DFT results

Within HSE06 hybrid DFT, spinel zinc gallate [Fd-3m, No. 227] (+1.5% equibiaxial strain in (001)) is found to have a calculated minimum direct energy gap of 4.401 eV, an E_strain of 3.166 meV atom⁻¹ and an average in-plane stress (σxx + σyy)/2 (tensile > 0) of 3.412 GPa.
Within HSE06+D3, fcc Ar [Fm-3m] (at 4 GPa) is found to have a calculated minimum direct energy gap of 10.87 eV and a reciprocal of the direction-averaged inverse hole effective mass of 1.629 m_0. In experiments on Ar (fcc, Fm-3m) at ambient pressure, the band gap is 14.2 eV.
Within r2SCAN meta-GGA, LiNbTe2 [P63/mmc, No. 194] is found to have a calculated minimum direct energy gap of 1.007 eV.
Within ωB97X, Cs2TaOBr5 [I4mm, No. 107] (P = 4.5 GPa) is found to have a calculated minimum direct energy gap of 7.574 eV.
Within HSE06+D3, CH3GeNO [Pnma, No. 62] (P = 2 GPa) is found to have a calculated minimum direct energy gap of 6.606 eV.
Within HSE06 hybrid DFT, InGa6N7 [R3m, No. 160] is found to have a calculated minimum direct energy gap of 1.871 eV.
AuAlSiSe4 [I-4, No. 82] was studied in DSH+SOC, where its calculated minimum direct energy gap equals 2.819 eV.
Within HSE06+D3(BJ), C4H9N7 [P21/m, No. 11] (P = 8 GPa) is found to have a calculated minimum direct energy gap of 5.726 eV.
Within HSE06 hybrid DFT, RbZn4As3 [P4/mmm, No. 123] is found to have a calculated minimum direct energy gap of 0.659 eV. Experiment gives RbZn4As3 (P4/mmm) a band gap of 0.58 eV (polycrystal, Arrhenius fit of intrinsic resistivity above 595 K).
Pb2SnO4 [I4/mmm] (at 3 GPa) was studied in vdW-DF-cx, where its calculated minimum direct energy gap equals 1.960 eV.
C10H6S2 [P-1] (at 3 GPa) was studied in HSE06+D3(BJ), where its calculated minimum direct energy gap equals 2.789 eV.
Within GW (G₀W₀@r²SCAN), Rb2AuI3Br2 [P-1, No. 2] is found to have a calculated minimum direct energy gap of 1.055 eV.
Within DD-r²SCANH, ordered K0.4Li0.6Br [C2/m, No. 12] is found to have a calculated minimum direct energy gap of 7.412 eV.
COTe [R3m, No. 160] (ε_[11-20] = +1%, uniaxial) was studied in optB88-vdW, where its calculated minimum direct energy gap equals 2.808 eV.
ZrPt2S6 [C2/m] was studied in HSE06 hybrid DFT, where its calculated minimum direct energy gap equals 1.917 eV.
Within optB86b-vdW, C23H6F10O2S2 [P-1, No. 2] is found to have a calculated minimum direct energy gap of 1.392 eV.
InSiTe3 [P-31m, No. 162] (+1.5% shear, axes [11-20] and [1-100]) was studied in HSE03, where its calculated minimum direct energy gap equals 1.096 eV and its median optical transition energy equals 3.827 eV.
C8H32N4O16P4 [I-4, No. 82] was studied in HSE06+D3(BJ), where its calculated minimum direct energy gap equals 7.473 eV.
Bi2SbGaS6 [R3m] was studied in r²SCAN+D4, where its calculated minimum direct energy gap equals 0.883 eV.
Rb3K2LiAs2 [R-3m, No. 166] was studied in DD-RSH-CAM, where its calculated minimum direct energy gap equals 1.637 eV.
Within HSE06+D3, xenon difluoride [I4/mmm, No. 139] (ε_[001] = +1.5%, uniaxial) is found to have a calculated minimum direct energy gap of 4.818 eV and a reciprocal of the direction-averaged inverse hole effective mass of 1.819 m_0.
bismuth selenobromide [P21/m, No. 11] (at the lattice parameters of BiSeI) was studied in PBE0, where its calculated minimum direct energy gap equals 3.076 eV and its median optical transition energy equals 5.679 eV. In the lab, BiSeBr (Pnma) shows a smallest direct gap of 1.54 eV (film, room-temperature photoluminescence peak).
In6AlSb7 [R3m] (+0.75% uniaxial strain along [1-100]) was studied in HSE06 hybrid DFT, where its calculated minimum direct energy gap equals 0.452 eV.
In3Ga2AlP6 [Pm] (+2.25% shear strain between [010] and [100]) was studied in HSE06@PBE, where its calculated minimum direct energy gap equals 1.860 eV.